DFT results

Formula, Symmetry, Case, measured, Method, Remark, Result
forsterite (Mg2SiO4), Pnma, at 3 GPa, "Mg2SiO4 (forsterite, Pnma) at ambient pressure: band gap 8.7 eV (300 K, normal-incidence specular reflectance)", HSE06@PBE, -, calculated minimum direct band gap 6.796 eV
Sb3AgSn, Cm, on the lattice of In3AgSn, -, SCAN, -, calculated E_gap 0.00 eV
Pb6 S5 Se1, No. 187, -, -, PW91, -, electron effective mass m* 0.27 m_e
HfWC2, P4/mmm, -, -, PET-MAD-S 1.6 (machine-learned potential), -, arithmetic mean of the Voigt and Reuss shear moduli 151.8 GPa; E_Hill 388.8 GPa; second-order elastic constant C11 477.8 GPa; second-order elastic constant C12 275.6 GPa; second-order elastic constant C13 123.5 GPa; second-order elastic constant C33 656.8 GPa
N3 Ru2 Ta1, No. 187, -, -, PET-OMat-S (machine-learned potential), without LO-TO splitting, highest-frequency Γ mode without LO–TO splitting 570 cm^-1
CuAu-ordered GaP0.5As0.5, -, -, -, GGA-PBE, -, cell volume per atom 22.2 A^3/atom
CsCl-type RbBr, No. 221, +2.25% uniaxial strain along [110], -, PW91, -, electron effective mass m* 0.32 m_e
As5 Ga7 P1 Sb1, No. 160, -, -, PET-OMAD-S (machine-learned potential), -, Debye temperature derived from elastic moduli 305.0 K
Co2 Cu3 Ni3, No. 99, -1% biaxial strain in the (110) plane, -, GGA-PBEsol, doubtful, D(E) averaged from about 0.2 eV below to about 0.2 eV above E_F 1.046 states/eV per atom; highest spin moment of any atom 1.588 μ_B; ΔE vs. the undeformed cell 1.439 meV per atom
face-centered cubic Pt, -, -, volume 15.08 Å³/atom (diffraction), GGA-PBE, -, cell volume per atom 15.6 A^3/atom
N2 V1 W1, No. 44, -, -, GGA-PBE, -, a 2.829 Å; unit-cell parameter b 5.523 Å; lattice parameter c 4.880 Å; density 11.45 g/cc; ⟨d_NN⟩ 2.126 Å; minimum distance from V to its nearest neighbors 2.124 Å
ordered PtS1.75Te0.25, No. 160, -, -, MACE-MPA-0 (machine-learned potential), -, second-order elastic constant C44 21.06 GPa
ordered Sn0.25Ge0.75S, No. 6, -, "Sn0.25Ge0.75S (Pnma): smallest direct gap 1.43 eV (nanostructure, diffuse reflectance)", HSE03, -, calculated minimum direct band gap 1.644 eV
delafossite CuRhO2, -, +0.8% uniaxial strain along [1-100], -, GGA-PBEsol, doubtful, m_h* (harmonic average over directions) 1.923 m_e
wurtzite GaN, -, -0.75% biaxial strain in the (0001) plane, "unstrained GaN (hexagonal, P63mc): electronic permittivity 5.35 (298 K); unstrained GaN (wurtzite, P63mc): refractive index 2.4 (at 555 nm, 300 K)", PBE+D3(BJ), -, "orientationally averaged electronic relative permittivity ε_r,∞ 5.916; long-wavelength index of refraction (isotropic average) 2.432"
Y4PO4Cl, P2/m, -, -, PBE0@PBE, -, calculated minimum direct band gap 3.073 eV
Cs3LiGe4, Pnma, -, -, PET-OMat-S+D3(BJ) (machine-learned potential), -, lowest zone-centre optic mode frequency (negative when imaginary) 13.23 cm^-1
rutile GeO2, No. 136, +2% biaxial strain in the (001) plane, -, revTPSS, -, ΔE vs. the undeformed cell 1.792 meV per atom; half-trace of the in-plane stress tensor (compression negative) 6.904 GPa
B2 CoAl, -, +2.25% uniaxial strain along [001], -, GGA-PBE, -, D(E) averaged from about 0.2 eV below to about 0.2 eV above E_F 0.423 states/eV per atom
Heusler VMn2Al, Fm-3m, -, -, MACE-MPA-0 (machine-learned potential), -, arithmetic mean of the Voigt and Reuss shear moduli 86.57 GPa; E_Hill 223.4 GPa; second-order elastic constant C11 274.7 GPa; second-order elastic constant C12 129.1 GPa; second-order elastic constant C44 97.19 GPa; Poisson's ratio (Hill) 0.290
rock-salt YN, Fm-3m, -, band gap 1.5 eV, GW (G0W0 from PBE), -, calculated E_gap 0.64 eV
Er, No. 225, -, "Er (P63/mmc): shear modulus 28.3 GPa (CRC handbook value), Young's modulus 70 GPa (single crystal, Hill average of measured single-crystal constants)", GGA-PBEsol, not the ground state, D(E) averaged from about 0.2 eV below to about 0.2 eV above E_F 8.800 states/eV per atom; mean carrier speed at the Fermi energy 0.599 10⁵ m/s; near-E_F spin polarization -87.06 %; arithmetic mean of the Voigt and Reuss shear moduli 11.74 GPa; E_Hill 30.22 GPa; second-order elastic constant C11 28.67 GPa
Ge3Si, P63mc, -, -, GGA-PBE, -, cell volume per atom 23.1 A^3/atom
TiTaO4, P-4m2, -, -, MACE-MPA-0 (machine-learned potential), without LO-TO splitting, highest-frequency Γ mode without LO–TO splitting 609 cm^-1
ordered Mo0.5W0.5O3, No. 123, -, -, PET-OMat-S (machine-learned potential), -, second-order elastic constant C44 67.51 GPa; Poisson's ratio (Hill) 0.252; aggregate compressional wave velocity V_P 8.171 km/s; polycrystalline shear wave velocity 4.703 km/s; Debye temperature derived from elastic moduli 643.3 K
Se2 Zr1, No. 164, -, smallest direct gap 1.61 eV, LAK, -, calculated minimum direct band gap 1.323 eV
Pd1 Se2, No. 205, +0.75% biaxial strain in the (110) plane, "unstrained Pd1 Se2 (distorted pyrite-type orthorhombic, Pbca): density 6.77 g/cm³", r²SCAN, -, density 7.196 g/cc; ⟨d_NN⟩ 2.465 Å; minimum distance from Pd to its nearest neighbors 2.606 Å; maximum first-shell bond length around palladium 2.638 Å; out-of-plane strain ε_⊥ for the (110) orientation -0.933 %
Se2 W1, -, "atomically thin sheet, +6% uniaxial strain in its plane, at right angles to a shortest lattice vector", -, GGA-PBEsol, -, work function 4.98 eV
Al5P4As, Cm, -, -, AM05, -, heat of formation -0.51 eV/atom
Hf1 Nb1 S6 Zr1, No. 156, +2.4% biaxial strain in the (0001) plane, -, PBE+D3(BJ), -, D(E) averaged from about 0.2 eV below to about 0.2 eV above E_F 0.323 states/eV per atom; ΔE vs. the undeformed cell 11.71 meV per atom; half-trace of the in-plane stress tensor (compression negative) 3.782 GPa
CuCdSnO3, P4mm, -, -, rev-vdW-DF2, -, cell volume per atom 13.5 A^3/atom
HfTa4NbC6, P3m1, +1.2% uniaxial strain along [11-20], -, PET-OMat-S (machine-learned potential), -, ΔE vs. the undeformed cell 2.069 meV per atom; σ_uniaxial (tensile > 0) 4.809 GPa